DFT results

[r²SCAN] ordered In0.4Al0.2Ga0.4P0.8As0.2 (Cm): cell volume per atom = 22.8 A^3/atom
[GGA-PBEsol] CO3Pb (R32): cell volume per atom = 14.8 A^3/atom; vs measured: CO3Pb (Pnma): volume = 13.50 Å³/atom (diffraction)
[HSE] Ba2SrCaTe4 (P2/m): cell volume per atom = 39.2 A^3/atom
[rev-vdW-DF2] Ge2I6Sr (C2/m): cell volume per atom = 39.4 A^3/atom